Simulation summary

When Co2ZrSi2 (I4/mmm, No. 139) (ε_biax = -1.5% in the (100) plane) is calculated with r2SCAN meta-GGA (remark: doubtful), the strain energy Es is 7.436 meV per atom.
When In3Ga5Se5S3 (P3m1, No. 156) (pressurized to 0.5 GPa) is calculated with rev-vdW-DF2, the reciprocal of the direction-averaged inverse hole effective mass is 0.203 mₑ.
We ran DFT (PBEsol) on IrAsTe (Pca2_1, No. 29) (under uniaxial strain of -2.25% in the [010] direction, other dimensions fixed) and found that its calculated minimum vertical band gap is 1.131 eV.
We ran HSE06 hybrid DFT on NaNCO (Cm, No. 8) and found that its average electron effective mass is 0.64 mₑ.
We ran DFT (PBEsol) on YBiO4 (I41/amd) (-1.6% biaxial strain in the (001) plane) (remark: doubtful) and found that its reciprocal of the direction-averaged inverse hole effective mass is 0.665 mₑ.
We ran DFT (PBEsol) on Au6Ge5 (C2/m, No. 12) and found that its E_f is 0.04 eV atom⁻¹.
We ran HSE12 on BaFePtP2 (F222, No. 22) (-3% uniaxial deformation along [110]) and found that its net magnetization is 0.00 Bohr magnetons per atom.
We ran DFT (PBEsol) on BaAu2HfSe4 (I222, No. 23) (remark: without LO-TO splitting) and found that its highest optical phonon frequency at Γ is 233 1/cm.
We ran r2SCAN+SOC on MnS6F2 (C2/m, No. 12) and found that its largest atomic spin magnetic moment is 4.557 μB and its maximum absolute site-resolved orbital moment m_orb is 0.000 μB.
We ran r2SCAN meta-GGA on LaPt12B6 (R-3m) (remark: without LO-TO splitting) and found that its highest optical phonon frequency at Γ is 650 1/cm.
When Ca5S4Se (C2/m, No. 12) is calculated with DFT (PBEsol), the E_f is -2.17 eV atom⁻¹.
We ran SevenNet-l3i5+D3(BJ) (machine-learned potential) on Ba2LaNbO6 (C2/m) and found that its E_f is -3.06 eV atom⁻¹.
When ScSi2 (Fm-3m) is calculated with r2SCAN meta-GGA, the volume per atom is 20.1 Å3/atom. In experiments on ScSi2 (P6/mmm), the volume is 14.97 Å³/atom (diffraction).
When Si5CSn4 (R3m) (+1% biaxial strain in the (11-20) plane) is calculated with PET-OMAD-S (machine-learned potential), the volume per atom is 23.5 Å3/atom.
We ran r2SCAN meta-GGA on Mg4La2AuAg (Amm2, No. 38) (Amm2-ordered, unlike-pair fraction 67%) and found that its unit cell dimension a is 8.158 Å, its length of lattice vector b is 4.625 Å, its c lattice constant is 10.56 Å, its crystal density is 5.665 g/cm^3 and its nearest-neighbor distance averaged over all atoms is 2.858 Å.
When Hf3CoO (Cmcm, No. 63) is calculated with r2SCAN+rVV10, the N(E) within ~0.2 eV of EF is 0.455 states/eV per atom.
When CoAl6Ge2 (P-6, No. 174) is calculated with r2SCAN meta-GGA, the N(E) within ~0.4 eV of EF is 0.308 states/eV per atom.
We ran DFT (PBEsol) on Ag3CrH6 (C2/m, No. 12) and found that its volume per atom is 9.2 Å3/atom.
When alpha-lead(II) oxide (sheared by +6.75% between the [100] and [001] axes) is calculated with vdW-DF-cx, the strain energy Es is 4.998 meV per atom and the shearing stress is 1.177 GPa.
When Y2CoNi3Si4 (P-4m2) is calculated with r2SCAN meta-GGA, the N(E) within ~0.2 eV of EF is 0.392 states/eV per atom, the spin polarization around the Fermi energy is 13.80 % and the largest atomic spin magnetic moment is 0.836 μB.
When Ti2Hf2O7 (C2/m, No. 12) is calculated with DFT (PBEsol) (remark: doubtful: it relaxed to a cell whose proportions differ from the given one's by over 8%), the calculated band gap is 0.00 eV.
When FeCoSi (P6_3/mmc, No. 194) is calculated with TM, the net magnetization is 0.83 Bohr magnetons per atom.
When CaSn2S3 (I4/mmm, No. 139) is calculated with DFT (PBEsol), the volume per atom is 23.4 Å3/atom.
We ran r2SCAN meta-GGA on Fe3Al2Ge (P-3m1, No. 164) (constrained to the Fe3Al2Si lattice) (remark: doubtful: the cells may be in different spin or electronic states, so their differences needn't come from the stated change) and found that its spin polarization around the Fermi energy is -64.51 %, its largest atomic spin magnetic moment is 0.690 μB and its orbital moment of the most magnetic element is 0.017 μB.